| Compound | Symmetry | System | Theory | Result | expt. |
|---|---|---|---|---|---|
| As2KRu2 | I4/mmm, no. 139 | - | r²SCAN | D_calc 6.02 g/cm^3; E_compound − E_competing phases -68 meV per atom; cohesive energy 4.32 eV atom⁻¹; total DOS at the Fermi energy 0.49 per eV per atom | - |
| cubic antiperovskite ClNa3O | - | - | HSE06+D3 | cell volume per atom 16.8 Å³ per atom | volume 18.18 Å³/atom (diffraction) |
| AlB2-type hafnium diboride | P6/mmm, no. 191 | - | r2SCAN+rVV10 | total magnetic moment per atom 0.00 μB/atom | - |
| Ce2HN3Ru | Immm, no. 71 | - | r²SCAN | cell volume per atom 12.2 Å³ per atom | - |
| MgH2 (magnesium hydride) | Pbcn, no. 60 | - | HSE | computed electronic band gap 4.82 eV | - |
| NaSnF3 | R3c | - | r²SCAN | cell volume per atom 17.5 Å³ per atom | - |
| Pd4HgIn3 | Im-3m | wavelength: 800, thickness: 10 | GGA-PBEsol | minimum plasma energy over polarizations 7.13 eV; reflectance at 800 nm 90 %; quasi-static Q_LSPR (−ε_1/ε_2) at 800 nm 4.34; lightness L* 69; CIELAB a* 8; b* (yellowness/blueness) -3 | - |
| CrIS | P4_2/mmc, no. 131 | transition: Curie | r2SCAN+rVV10 fit to orders, Monte Carlo | T_C (energy-mapping method) 129 K | - |
| HgO6Sr2W | Fm-3m, no. 225 | - | HSE | computed electronic band gap 4.05 eV | - |
| GaLuSSe | R3m, no. 160 | - | r²SCAN | cell volume per atom 25.1 Å³ per atom | - |
| half-Heusler titanium nickel tin | - | temperature: 300 | Boltzmann equation in r2SCAN | lattice thermal conductivity (κ_xx + κ_yy + κ_zz)/3 at 300 K in r2SCAN 17.7 W/mK | thermal conductivity 9.3 W/(m K) (half-Heusler, 298 K) |
| FeNi3O4 | C2/m, no. 12 | - | a learned potential, at 300 K with vibrations, on a structure that the potential relaxed and DFT didn't | V(300 K) from an ML potential including phonons 9.36 Å³ per atom | - |
| GaGeLiSe4 | I-4, no. 82 | - | DD-r2SCANH with spin-orbit coupling | energy by which the lowest direct gap exceeds the band gap with the DD-r2SCANH functional 0.15 eV | - |
| InSbS2 | Pc | - | r²SCAN | total magnetic moment per atom 0.00 μB/atom | - |
| KZn2ScTe4 | C2/m | - | r²SCAN | formation energy from the elements -0.98 eV atom⁻¹ | - |
| thortveitite-type magnesium pyroarsenate | - | - | r2SCAN+rVV10 | total magnetic moment per atom 0.00 μB/atom | - |
| IO4TaTi | Pmm2, no. 25 | - | HSE | computed electronic band gap 0.90 eV | - |
| BaGe3 | P6_3/mmc, no. 194 | compare: mixture | RPBE against the same mixture | RPBE reaction energy for formation from the competing phases 46 meV per atom | - |
| AsRaS3 | R-3m, no. 166 | - | r2SCAN+rVV10 | cell volume per atom 27.5 Å³ per atom | - |
| Al4C4Hf | P-3m1, no. 164 | - | r²SCAN | cell volume per atom 11.7 Å³ per atom | - |
| CdSiP2 (cadmium silicon phosphide) | I-42d, no. 122 | - | r²SCAN | conduction-band density of states effective mass 0.38 mₑ; electron effective mass in the lightest direction 0.30 mₑ; maximum directional electron effective mass 0.64 mₑ; interband spacing to the next-higher band at the electron band edge 0.65 eV; hole density-of-states effective mass 0.44 mₑ; smallest principal effective mass of holes 0.33 mₑ | hole mass 0.7 m_e (chalcopyrite) |
| Cd2InLi2 | R-3m, no. 166 | - | r²SCAN | cell volume per atom 19.6 Å³ per atom | - |
| BaIn2Te4 | I422 | - | HSE | computed electronic band gap 1.60 eV | - |
| cubic sodium thioantimonate | - | - | r2SCAN+rVV10 | total magnetic moment per atom 0.00 μB/atom | - |